C9H10O4 (P21): calculated and measured properties

Volume
- expt.: 9.75 Å³/atom (298 K, diffraction)
- calculated, r2SCAN+rVV10: 9.01 Å³/atom